First-principles data

MgSnO2 (#11), -0.5% uniaxial strain along [010]
functional: revPBE+D3(BJ)
volume: 15.3 Å³ per atom

In3NPAs (#156)
functional: PET-OMat-S (machine-learned potential)
volume: 23.8 Å³ per atom

BiS2 (bismuth disulfide) (#164)
functional: r²SCAN+D4
remark: doubtful: it relaxed to a cell whose proportions differ from the given one's by over 8%
volume: 24.5 Å³ per atom

In3GaAsSb3 (#8), +1.5% uniaxial strain along [100]
functional: PET-OMat-S (machine-learned potential)
volume: 33.3 Å³ per atom

BiSbSeTe2 (#44)
functional: PBE
volume: 31.4 Å³ per atom

KTiHf2O6 (Amm2)
functional: revTPSS
volume: 13.7 Å³ per atom

HfZr2N3 (#164), +0.5% uniaxial strain along [11-20]
functional: r²SCAN
volume: 11.9 Å³ per atom

B2 AgCd
functional: PBEsol
volume: 17.8 Å³ per atom
experiment: volume 18.46 Å³/atom (diffraction)

cubic strontium hafnate (#221), at 6 GPa
functional: PBE
volume: 13.7 Å³ per atom

MgPb3S2Se2 (Cm)
functional: LDA
volume: 24.8 Å³ per atom

Pt3Zn3Bi2 (#25)
functional: PET-OMat-S (machine-learned potential)
volume: 19.0 Å³ per atom

W2Mo2Se3Te5 (Pm)
functional: r²SCAN+rVV10
volume: 24.3 Å³ per atom